Q: What does r2SCAN meta-GGA give for tetragonal PdCuSn in P4/nmm?
A: The average volume per atom is 16.7 Å³/atom.

Q: What does HSE06 hybrid DFT give for Mn$_2$AlB$_2$ MAB phase?
A: The average volume per atom is 8.8 Å³/atom.
When it is measured, the volume is 9.35 Å³/atom (diffraction).

Q: What does r2SCAN meta-GGA give for monoclinic Ca$_2$AgBiTe$_4$ in P2/m?
A: The average volume per atom is 31.6 Å³/atom.

Task: estimate the r2SCAN meta-GGA result for tetragonal Al$_2$B$_3$N$_3$P$_2$ in I-4m2.
Answer: average volume per atom 9.9 Å³/atom

Q: What does rev-vdW-DF2 give for Pd3TeSSe4 in P3m1?
A: The average volume per atom is 20.2 Å³/atom.

Q: What does rVV10 give for C5H10N10O2 in P-1 (remark: doubtful: the cell isn't fully relaxed)?
A: The average volume per atom is 10.1 Å³/atom.
When it is measured, the volume is 10.41 Å³/atom (100 K, diffraction).

Task: estimate the PET-OMat-S (machine-learned potential) result for monoclinic RbKCuP in P2$_1$/m.
Answer: average volume per atom 28.4 Å³/atom

Q: What does SevenNet-0 (machine-learned potential) give for orthorhombic Ba$_5$ZnCd$_5$ in Amm2 (ε$_{biax}$ = +1% in the (001) plane)?
A: The average volume per atom is 36.9 Å³/atom.

Q: What does MACE-MPA-0 (machine-learned potential) give for Nb5Ir in Cmmm (at 12 GPa)?
A: The average volume per atom is 16.7 Å³/atom.

Q: What does DFT (PBEsol) give for MoIr3 in Cmcm?
A: The average volume per atom is 14.2 Å³/atom.
Experiment gives MoIr3 (P63/mmc) a volume of 14.29 Å³/atom (diffraction).

Task: estimate the PET-OMAD-S (machine-learned potential) result for monoclinic Ru$_3$Pt$_2$Ag in Cm (ε$_{biax}$ = -1% in the (001) plane).
Answer: average volume per atom 14.2 Å³/atom

Q: What does DFT (PBEsol) give for monoclinic Y$_6$P$_2$SbAs$_3$ in Cm?
A: The average volume per atom is 23.9 Å³/atom.